DFT results

[r²SCAN] tetragonal beryllium copper tin telluride (BeCu2SnTe4) (I-4, no. 82), under uniaxial strain of -2.4% in the [100] direction (remark: without LO-TO splitting): highest optical phonon frequency at Γ = 426 cm^-1
[r²SCAN] antiperovskite Sc3InN, under uniaxial strain of -1% in the [111] direction: volume per atom = 18 Å³/atom; vs measured: unstrained Sc3InN (Pm-3m): volume = 17.60 Å³/atom (diffraction)
[GGA-PBEsol] LaY2Sn (P4mm): polycrystalline shear wave velocity = 1.998 km/s, ΘD (elastic) = 215.3 K
[r²SCAN] B2 RuZr (Pm-3m): volume per atom = 17 Å³/atom; vs measured: volume = 17.16 Å³/atom (diffraction)
[r²SCAN] orthorhombic Cu2SiS3 (Cmc21, no. 36) (remark: without LO-TO splitting): highest optical phonon frequency at Γ = 553 cm^-1
[r2SCAN+D3(BJ)] Hf2Zr2S5Te3 (Pm): enthalpy of formation = -1.5 eV per atom
[rev-vdW-DF2] tetragonal intermetallic Mo4Ru (I4/m, no. 87): density of states within about 0.2 eV of the Fermi energy = 0.982 states/eV per atom
[r²SCAN] monoclinic Cs3RbAu2AsP (Pm, no. 6) (remark: without LO-TO splitting): highest optical phonon frequency at Γ = 289 cm^-1
[HSE12] monoclinic yttrium cobalt rhodium germanide (Y2CoRh2Ge) (C2/m, no. 12): calculated band gap Eg = 0.0 eV
[DD-RSH-CAM+SOC] rhombohedral Sr2SbBr (R-3m, no. 166): calculated band gap Eg = 1.8 eV
[HISS] monoclinic intermetallic Ti5Al2 (C2/m, no. 12), P = 6 GPa: volume per atom = 16 Å³/atom
[HSE03] VB3 (R-3m): density of states within about 0.2 eV of the Fermi energy = 0.273 states/eV per atom
[r2SCAN+SOC] tetragonal intermetallic ZrAgGa2 (P4/mmm, no. 123), P = 6 GPa: density of states within about 0.2 eV of the Fermi energy = 0.319 states/eV per atom, Fermi-surface average of vF = 6.901 10⁵ m/s
[r2SCAN+rVV10] orthorhombic GeSe (Cmcm, no. 63): density of states within about 0.2 eV of the Fermi energy = 0.078 states/eV per atom
[DFT-LDA] zinc selenide (ZnSe) (remark: doubtful): static dielectric constant = 10; vs measured: static permittivity = 9.1 (clamped)
[PET-OMat-S+D3(BJ) (machine-learned potential)] 3R-WS2, under +2.4% shear between [11-20] and [1-100] (remark: without LO-TO splitting): highest optical phonon frequency at Γ = 425 cm^-1; vs measured: unstrained WS2 (P63/mmc): highest zone-centre phonon = 438.3 cm⁻¹ (powder, 300 K, infrared reflectance)
[r²SCAN] orthorhombic silver aluminum boride (AgAlB4) (Immm, no. 71): theoretical density = 5.193 g/cm3, ⟨dNN⟩ = 1.978 angstrom, cell length a = 3.061 angstrom, b-axis lattice constant = 5.290 angstrom, cell parameter along the c axis = 7.033 angstrom, mean bond length between the Ag site and its 12 nearest neighbours = 2.508 angstrom
[GGA-PBEsol] ZrVCSi (P-3m1), on the lattice of TiVCSi: ρph(300 K) in the ab plane = 16.19 μΩ·cm, phonon-induced electrical resistivity in the c direction at 300 K = 25.33 μΩ·cm, electron-phonon coupling constant λ = 0.287, electronic mean free path ℓ at 300 K = 8.960 nm
[WC] CsZnTlF4 (I4mm): volume per atom = 18 Å³/atom
[MN15-L] cubic intermetallic NiCu3 (Pm-3m, no. 221), in the NiPt3 lattice: magnetic moment per atom = 0.0 Bohr magnetons per atom
[TASK] Al2PAs (P3m1), +2.4% biaxial strain in the (0001) plane, other dimensions held: calculated band gap Eg = 2.8 eV
[HSE] tetragonal intermetallic RuNiZn2 (P4/mmm, no. 123): enthalpy of formation = 0.0 eV per atom
[HSE] monoclinic InAl5GaP4Sb3 (Cm, no. 8): volume per atom = 25 Å³/atom
[GGA-PBEsol] 2H-SiC (P63mc), +1.2% shear strain between [11-20] and [1-100]: strain-induced change in total energy = 0.915 meV atom⁻¹, shearing stress = 2.359 GPa
[r2SCAN+SOC] SnSe2 (P21): volume per atom = 34 Å³/atom; vs measured: SnSe2 (P-3m1): volume = 25.64 Å³/atom (diffraction)
[GGA-PBEsol] monoclinic NaC2O2 (C2/m, no. 12): lowest zone-center optical phonon frequency (negative if imaginary) = 88.08 cm^-1, relative permittivity εr (electronic contribution, averaged over directions) = 2.655, static refractive index n(0) averaged over directions = 1.629
[HSE] rhombohedral Pb3SnSTe3 (R3m, no. 160): volume per atom = 32 Å³/atom
[r²SCAN] tetragonal CsRbGeBr4 (I4mm, no. 107): volume per atom = 38 Å³/atom
[evGW0@r2SCAN] In2Si2O7 (C2/m), -2.4% uniaxial strain along [010], other dimensions held (remark: doubtful: the step to a band edge, which was taken from another method's bands, may not hold here): calculated band gap Eg = 5.8 eV
[Stillinger-Weber (force field)] tetragonal cadmium mercury zinc sulfide (Cd2Hg2ZnS5) (I-4m2, no. 119), under biaxial strain of -0.5% in the (001) plane: lowest zone-center optical phonon frequency (negative if imaginary) = 41.45 cm^-1
[MACE-MPA-0 (machine-learned potential)] cubic intermetallic MoNiAl2 (Fm-3m, no. 225), under biaxial strain of +3% in the (001) plane: strain-induced change in total energy = 14.24 meV atom⁻¹, average in-plane normal stress (+ tensile, − compressive) = 5.800 GPa
[r²SCAN] tetragonal lutetium chromium oxide (Lu2CrO6) (I-42m, no. 121), under +4.5% shear between [110] and [001]: static dielectric constant = 12